First-principles data

Formula, Symmetry, System, Method, Remark, Work function [eV], expt.
MoCrO₄, #65, "(100) surface plane, 13.0 Å thick film", PBE, not the ground state, 5.65, -
TiVSi₄, #22, "(110) surface plane, 4.1 Å thick film", PBE, -, 3.90, -
Mn₃Pt, #194, "(0001) surface plane, 7.9 Å thick film", PBE, doubtful, 4.80, -
Rh, Fm-3m, "(111) surface, 6.6 Å film", LDA, -, 5.46, "work function 5.4 eV (fcc, (111) face)"
PdNiGe, #129, "(001) surface plane, 6.3 Å thick film", PBEsol, -, 4.51, -
PdNiSi₂, #31, "(100) surface plane, 10.2 Å thick film", r2SCAN, -, 4.72, -
BeFeNi2, P4/mmm, "(110) surface, 7.2 Å film", PBEsol, -, 4.86, -
B33 ZrNi, Cmcm, "(010) surface, 4.9 Å film", r2SCAN, -, 3.58, -
BiTaS₂Se₂, #8, "2D sheet, 1L nanosheet", LDA, -, 5.76, -
MnNbAs₂, -, "film, in (101̄0) orientation,, around 9 angstroms thick, outermost arsenic swapped out for tin", PBE, -, 4.52, -
MnP-type NiSi, Pnma, "(001) surface, 13.7 Å film", vdW-DF-C09, -, 4.35, NiSi (Pnma): work function 4.82 eV
HfTi₂N₂O, #107, "(110) surface plane, 8.7 Å thick film", PBEsol, -, 2.37, -
L10 AuCu, -, "(110) surface plane, 12.3 Å thick film", r2SCAN, -, 4.87, -
PdAl₂, #225, "(311) surface plane, 8.9 Å thick film", PBEsol, -, 4.39, -
BiSbSTe2, -, "Pb substituting for Bi in a sheet, 1 in 4", PBE, -, 5.27, -
PdSn4, Ccce, "(110) surface, 8.6 Å film", r2SCAN, -, 4.31, -
zinc silicon nitride, #166, "(112̄0) surface plane, 4.3 Å thick film", PBE, -, 4.50, -
NbSiAs, -, "(100) film, about 10 Å thick, with Ge for the outermost As", PBEsol, -, 4.56, -
WC-type niobium(III) nitride, #187, "(112̄0) surface plane, 4.4 Å thick film", PBE, -, 3.81, NbN (phase not stated): work function 3.92 eV
PtCrSb₂, -, "film, in (101̄0) orientation,, around 7 angstroms thick, outermost antimony swapped out for phosphorus", PBEsol, -, 4.95, -
AgNiIn, #107, "(100) surface plane, 6.3 Å thick film", RPBE, -, 4.04, -
CoFe, #166, "(112̄0) surface plane, 8.9 Å thick film", PBE, -, 4.18, -
WMo, #11, "(001) surface plane, 20.7 Å thick film", LDA, -, 4.46, -
HfZr2CN2, P-3m1, "(10-10) surface, 5.6 Å film", PBEsol, -, 3.58, -